Computed values

Compound & Symmetry & Case & Functional & Remark & Result & measured \\
\hline
cesium cadmium fluoride & Pm$\bar{3}$m & in the CsMgF$_{3}$ lattice & HSE03 & - & calculated smallest direct gap 7.722 eV & - \\
rhombohedral GeTe & - & -1.6% biaxial strain in the (0001) plane & HSE06@PBE & - & calculated smallest direct gap 0.703 eV & - \\
RuIr$_{3}$Si$_{8}$ & C2/m & - & r2SCAN meta-GGA & doubtful: it includes the strain energy of another functional's geometry & formation energy -0.5 eV per atom & - \\
SrPbAsI & Pmm2 & - & DFT (PBEsol) & - & longest distance from I to its first shell of neighbours 3.174 Å & - \\
LiTi$_{3}$S$_{6}$ & P$\bar{3}$m1 & - & PBE+D3(BJ) & - & lattice constant a 3.364 Å; lattice constant c 17.14 Å; density 3.388 g/cm³; mean distance to the nearest neighbour 2.422 Å & - \\
Ba$_{2}$BiTaO$_{6}$ & Pmm2 & +1.5% biaxial strain in the (100) plane & DFT (PBE) & - & lowest optical phonon at the zone centre (negative if imaginary) -51.25 cm⁻¹; mean electronic relative permittivity 4.539; long-wavelength refractive index (mean over directions) 2.131 & - \\
H$_{2}$Sb$_{2}$HfO$_{6}$ & P$\bar{3}$m1 & at 6 GPa & PBE+D3(BJ) & - & volume 12 Å³ per atom & - \\
tetragonal BaTiO3 & P4mm & +2% biaxial strain in the (001) plane & GW (G0W0@PBE) & - & calculated band gap 3.2 eV & unstrained BaTiO3 (P4mm): band gap = 3.2 eV \\
TiSnS$_{4}$ & P3m1 & - & r²SCAN+D3(BJ) & - & formation energy -1.0 eV per atom & - \\
KLiNb$_{2}$O$_{6}$ & C2 & +2.4% biaxial strain in the (001) plane & HSE06@PBE & - & calculated band gap 5.3 eV & - \\
Ta$_{2}$Mo$_{3}$C$_{5}$ & P$\bar{6}$m2 & - & DFT (PBEsol) & - & density 11.14 g/cm³; mean distance to the nearest neighbour 2.190 Å; lattice constant a 2.937 Å; lattice constant c 14.17 Å; mean distance from the Mo site to its 6 nearest neighbours 2.181 Å & - \\
calcite-type InBO$_{3}$ & - & - & PET-MAD-S 1.6 (machine-learned potential) & - & volume 10 Å³ per atom & volume = 10.36 Å³/atom (296 K, diffraction) \\
NbZr2O6 & P-3m1 & - & PBE+U & doubtful: the average over energy may be far from the value at the Fermi level itself, and can even change the other way & density of states within about 0.2 eV of the Fermi level 0.666 states/eV per atom & - \\
Ti$_{2}$HfMoC$_{4}$ & C2/m & +1.2% uniaxial strain along [010] & DFT (PBEsol) & - & volume 11 Å³ per atom & - \\
TaC & P6$_{3}$/mmc & - & PW91 & - & density of states within about 0.2 eV of the Fermi level 0.439 states/eV per atom & - \\
Ga$_{3}$As$_{3}$H$_{2}$ & - & 2D slab & DFT (PBE) & doubtful & electron affinity 2.9 eV & - \\